La5Sb3 [P63/mcm], lead on the antimony site, 1 of 12 replaced / DFT-PBE / ΔE_sub: 1.25 eV
Ta5NbC3 [P1] / DFT-r2SCAN / lattice parameter a: 3.115 angstrom / lattice constant b: 4.946 angstrom / lattice parameter c: 8.240 angstrom
(11-20) magnesium silicon nitride surface [R3m], 4.6 Å thick layer / HSE06@PBE / IP: 5.97 eV
φ-AgIn2 [I4/mcm] / DFT-r2SCAN / average volume per atom: 22.4 A^3/atom [expt.: volume 22.17 Å³/atom (diffraction)]